DFT results

At the DFT-PBEsol level, AlCuSeTe in R3m shows a D(E) averaged from about 0.2 eV below to about 0.2 eV above E<sub>F</sub> of 0.232 states/eV per atom and a mean Fermi speed of 3.497 10⁵ m/s.
At the vdW-DF-C09 level, Hf2Pd3Si4 in P-3m1 (on the lattice of Hf2Ni3Si4) shows a D(E) averaged from about 0.2 eV below to about 0.2 eV above E<sub>F</sub> of 0.334 states/eV per atom.
At the DFT-PBEsol level, GaHgMn<sub>4</sub>C<sub>2</sub> in P-6m2 (FM spin arrangement) shows a D(E) averaged from about 0.2 eV below to about 0.2 eV above E<sub>F</sub> of 0.519 states/eV per atom, a spin polarization near E<sub>F</sub> of -20.22 % and a largest on-site spin moment of 2.122 μB.
At the DFT (r2SCAN) level, GaNi<sub>2</sub>Na in P6<sub>3</sub>/mmc shows a D(E) averaged from about 0.2 eV below to about 0.2 eV above E<sub>F</sub> of 0.601 states/eV per atom, a shear modulus (VRH average) of 25.46 GPa, a Young's modulus E in the Hill approximation of 65.23 GPa, an elastic modulus C<sub>11</sub> of 185.0 GPa, an elastic modulus C<sub>12</sub> of 73.75 GPa and an elastic modulus C<sub>13</sub> of -0.62 GPa.
According to AM05, Fe3Pt in P2/m has a D(E) averaged from about 0.2 eV below to about 0.2 eV above E<sub>F</sub> of 0.774 states/eV per atom, a mean Fermi speed of 3.445 10⁵ m/s, a spin polarization near E<sub>F</sub> of -48.37 % and a largest on-site spin moment of 2.685 μB. Measurements on Fe3Pt (Pm-3m) find an ordered moment of 2.7 μB (for Fe).
At the DFT-PBEsol level, VGe<sub>2</sub> in I4/mmm shows a D(E) averaged from about 0.2 eV below to about 0.2 eV above E<sub>F</sub> of 0.428 states/eV per atom and a mean Fermi speed of 4.827 10⁵ m/s.
At the DFT-PBEsol level, Ni<sub>5</sub>Mo in P-62m shows a D(E) averaged from about 0.2 eV below to about 0.2 eV above E<sub>F</sub> of 1.147 states/eV per atom.
According to DFT (LDA), PdPt<sub>2</sub>Ni<sub>2</sub>Ru in P4/mmm (+2% biaxial strain parallel to (001)) has a D(E) averaged from about 0.2 eV below to about 0.2 eV above E<sub>F</sub> of 1.625 states/eV per atom, a spin polarization near E<sub>F</sub> of -32.11 % and a largest on-site spin moment of 0.439 μB.
At the vdW-DF level, Al<sub>3</sub>Ni in Pmmm (-1.6% biaxial strain parallel to (001)) shows a D(E) averaged from about 0.2 eV below to about 0.2 eV above E<sub>F</sub> of 0.398 states/eV per atom and a mean Fermi speed of 7.926 10⁵ m/s.
According to DFT-PBEsol, GdScPb in I4/mmm has a D(E) averaged from about 0.2 eV below to about 0.2 eV above E<sub>F</sub> of 1.339 states/eV per atom, a spin polarization near E<sub>F</sub> of -7.30 % and a largest on-site spin moment of 6.949 μB.
According to DFT-PBEsol, CoUP<sub>2</sub> in P4/nmm (uniaxial [001] strain of +1%) has a D(E) averaged from about 0.2 eV below to about 0.2 eV above E<sub>F</sub> of 1.629 states/eV per atom, a spin polarization near E<sub>F</sub> of 49.90 %, a largest on-site spin moment of 1.258 μB, a strain-induced change in total energy of 0.444 meV atom⁻¹ and a σ (uniaxial, tension positive) of 0.889 GPa.
At the DFT-PBEsol level, bcc W shows a D(E) averaged from about 0.2 eV below to about 0.2 eV above E<sub>F</sub> of 0.460 states/eV per atom and a mean Fermi speed of 8.081 10⁵ m/s.